Calculated properties

| Formula | Space group | Theory | Volume [A^3/atom] | experimental value |
|---|---|---|---|---|
| Pb3 Se1 Te2 | P-3m1 | DFT-PBEsol | 31.6 | - |
| VGaSb | P3112 | DFT-PBEsol | 16.6 | - |
| ordered Cs0.25Rb0.75F | Pm-3m | DFT-PBEsol | 23.3 | - |
| S1 Se5 Sn3 | R3 | PBE+D3(BJ) | 25.1 | - |
| FeB-type MnB | - | DFT-PBEsol | 8.1 | volume 8.58 Å³/atom (diffraction) |
| C1 Hf2 N1 | P4/mmm | DFT-PBE | 12.1 | - |
| Nb1 Pt2 | Immm | PET-OMAD-S (machine-learned potential) | 15.5 | volume 15.60 Å³/atom (diffraction) |
| C1 Li1 | Immm | DFT-r2SCAN | 11.7 | volume 11.99 Å³/atom (diffraction) |
| ordered Sn0.25Si0.25Ge0.5 | Cm | DFT (LDA) | 24.2 | - |
| Sc3AlN4 | C2/m | PET-OMAD-S (machine-learned potential) | 10.5 | - |
| Hf2ZrTiO8 | P-42m | PET-OMAD-S (machine-learned potential) | 10.6 | - |
| Ga1 In1 P1 Sb1 | P3m1 | DFT-PBE | 28.6 | - |